rhombohedral YCsSe₂(101̄4) slab (space group R3̄m) by r²SCAN => specific surface energy 0.31 J m-2
cubic PbLa₃₁ (space group Pm3̄m) by r²SCAN => modulus of elasticity in shear 12 GPa, E-modulus 32 GPa
cubic ordered Ga₀.₂₅Al₀.₇₅Sb(311) slab (space group P4̄3m) by r2SCAN+rVV10 => specific surface energy 0.84 J m-2
ZrTc2 (space group P63/mmc), (10-12) surface by GGA-PBEsol => specific surface energy 2.77 J m-2
tetragonal ZnCd₂MgTe₄ (space group I4̄) by the study of doping limits (r2SCAN+rVV10, against HSE06's band edges) => n-type doping limit below the conduction band minimum 0.11 eV, p-type Fermi level limit above E_v -0.04 eV, min(n-type doping limit below CBM, p-type doping limit above VBM) -0.04 eV
hexagonal NiSmP (space group P6₃/mmc) by r²SCAN (remark: 4f moments left out) => magnetization M 0.00 μB per atom
hexagonal Ti₅Si₃C(0001) slab (space group P6₃/mcm) by GGA-PBEsol => electron work function 3.35 eV
trigonal BaSb₂O₆ (space group P3̄1m) by r²SCAN => depth of the in-gap state of the self-trapped hole 2.70 eV, stabilisation energy of the self-trapped hole relative to the delocalised hole 1.01 eV
KBi5Nb4O18 (space group Cm), (010) surface by r²SCAN => specific surface energy 0.76 J m-2
rhombohedral In₇Te₁₀ (space group R32) by DD-r2SCANH with spin-orbit coupling => excess of the smallest direct bandgap over the fundamental bandgap at the DD-r2SCANH level 0.00 eV
chalcopyrite MgGeAs₂ by G0W0 from r2SCAN (with r2SCAN's spin-orbit coupling added) => calculated G0W0+SOC direct band gap 1.63 eV, calculated energy of the minimum direct gap above E_g in G₀W₀ with SO coupling 0.00 eV
K2NiF4-type MgRb₂F₄ (space group I4/mmm), NM calculation by r2SCAN+U+rVV10 => mean atomic volume 15.9 A^3/atom
tetragonal Tc₄CeP₂ (space group P4₂/mnm) by r²SCAN => E_form -0.76 eV per atom
Ba3Te2O9 (space group P63/mmc) by DD-RSH-CAM with spin-orbit coupling => calculated minimum direct energy gap less the fundamental gap with the dielectric-dependent range-separated hybrid DD-RSH-CAM 0.00 eV
tetragonal ordered Cd₀.₅Zn₀.₅Se (space group P4̄m2) by r²SCAN => electronic dielectric permittivity ε_el (r2SCAN meta-GGA) 6.52
tetragonal ZrScN₂ (space group P4/mmm), dilute Ca dopant by r²SCAN => enthalpy of solution of Ca -1.84 eV, Ca solution enthalpy at saturation 0.30 eV, misfit volume of Ca 4.4 Å³
cubic Ta₃HfN₆(111) slab (space group Ia3̄) by r²SCAN => electron work function 3.70 eV
monoclinic Ag₂KTe₂(111) slab (space group P2₁/m) by r2SCAN+rVV10 => electron work function 4.72 eV
hexagonal Al₄Zr₅(101̄0) slab (space group P6₃/mcm) by r²SCAN => electron work function 4.46 eV
tetragonal TaNaO₃ (space group P4/mbm) by r²SCAN => density ρ 7.05 g/cm3, decomposition energy (negative if stable) 8 meV/atom, energy of cohesion 6.40 eV per atom; vs experiment: TaNaO3 (perovskite type, Pnma): density 7.119 g/cm³ (X-ray cell volume)
trigonal Ir₂GaO₆ (space group P321) by r²SCAN => mean atomic volume 10.2 A^3/atom
tetragonal HgLiAsO₄(301) slab (space group I4̄) by r²SCAN => specific surface energy 0.40 J m-2
MnFeB2 (space group Amm2) by r²SCAN => magnetization M 1.10 μB per atom; vs experiment: MnFeB2 (alloy, Pnma): saturation moment per atom 0.6816 μB (magnetometry)
B2 FeSi(221) slab, NM calculation by r²SCAN => specific surface energy 2.39 J m-2